| compound | symmetry | system | theory | remark | volume [Å³ per atom] | experiment |
|---|---|---|---|---|---|---|
| potassium copper manganese chloride (KCuMnCl₆) | P312 | - | DFT-PBEsol | doubtful | 25.5 | - |
| Rh2CoPb | I4/mmm | - | PET-OMat-S (machine-learned potential) | - | 15.6 | - |
| mu-Nb6Fe7 | R-3m | - | r2SCAN+rVV10 | - | 14.3 | - |
| intermetallic Co₂AgCu₃Al₂ | R3m | - | SevenNet-l3i5 (machine-learned potential) | - | 12.6 | - |
| intermetallic Au₇Cu | Fmmm | - | HSE12 | - | 17.0 | - |
| intermetallic Co₂Pt₇ | Fmmm | - | DFT (r2SCAN) | - | 14.5 | - |
| Cd₄Mg₄Se₇Te | Pmm2 | - | DFT-PBEsol | - | 27.9 | - |
| orthorhombic BaO₃Si | - | -1.2% biaxial strain in the (001) plane | DFT-PBEsol | - | 15.6 | - |
| intermetallic Sc₄ZrAg | P4/mmm | - | DFT (r2SCAN) | - | 23.1 | - |
| Cu₂HgS₂Te₂Zr | C2 | -1.5% uniaxial strain along [001] | hybrid DFT (HSE06) | - | 25.7 | - |
| C₄Si₃Ta | R3m | - | DFT (r2SCAN) | - | 11.3 | - |
| CdZn5S5Se | P3m1 | - | PET-OMAD-S (machine-learned potential) | - | 20.6 | - |
| tungsten nickel phosphide (WNiP) | P6̄2m | -2.4% uniaxial strain along [0001] | hybrid DFT (HSE06) | - | 12.0 | - |
| As₄B₃Ga₃Sb₂ | P3m1 | - | DFT-PBEsol | - | 19.6 | - |
| intermetallic Ca₂Zn₄AlSn₃ | C222 | - | hybrid DFT (HSE06) | - | 22.5 | - |
| ordered In₀.₅Al₀.₅Cl₃ | C2 | - | PBEsol+D3(BJ) | - | 23.0 | - |
| Ag₃AsO₄ | P4̄3n | -2% biaxial strain in the (001) plane | PET-MAD-S 1.6 (machine-learned potential) | - | 14.4 | unstrained Ag3AsO4 (P-43n): volume = 14.31 Å³/atom (diffraction) |
| C₂₈H₁₈N₂O₂ | P2₁/c | at 1.5 GPa | MACE-MPA-0+D3(BJ) (machine-learned potential) | - | 9.1 | C28H18N2O2 (P21/c) at ambient pressure: volume = 9.75 Å³/atom (296 K, diffraction) |
| TiAlMo5 | Fmm2 | - | EAM (force field) | - | 16.2 | - |
| Sc2Rh4ZnAl | P4/mmm | - | MACE-MPA-0 (machine-learned potential) | - | 15.2 | - |
| C₄H₁₆Cl₆N₂Pt | Immm | at 2 GPa | PET-MAD-S 1.6+D3(BJ) (machine-learned potential) | - | 11.3 | - |
| bcc Fe | Im-3m | +1% biaxial strain in the (110) plane | OFR2 | - | 11.0 | unstrained Fe (Im-3m): volume = 11.73 Å³/atom (diffraction) |
| chromium gallium phosphide (Cr₆GaP) | Pm3̄ | - | MS1 | - | 11.2 | - |
| C₂F₃N | Cmc2₁ | at 3 GPa | r2SCAN+D3(BJ) | - | 11.8 | - |
| vacancy-ordered double perovskite Br₆Rb₂Se | - | - | PET-OMAD-S (machine-learned potential) | - | 31.9 | - |
| zirconium ruthenium iron germanide (ZrRuFeGe) | F4̄3m | - | vdW-DF-C09 | - | 14.3 | - |
| Ag₂HgSe₃SiTe | Cm | -1.5% biaxial strain in the (010) plane | PET-OMat-S (machine-learned potential) | - | 27.7 | - |
| HfO2 | Pbcn | -1.5% uniaxial strain along [001] | DFT (r2SCAN) | - | 12.0 | unstrained HfO2 (P21/c): volume = 11.53 Å³/atom (diffraction) |
| tungsten selenide (W₂Se) | C2/m | - | MACE-MPA-0 (machine-learned potential) | - | 18.0 | - |
| Al₂In₃P₂Sb₃ | R3m | - | DFT-PBEsol | - | 28.7 | - |
| Cu₂HgS₄Si | I4̄2m | at 2 GPa | DFT (r2SCAN) | - | 18.8 | - |
| intermetallic Fe₃RhNi₈ | C2/m | - | MACE-MPA-0 (machine-learned potential) | - | 11.5 | - |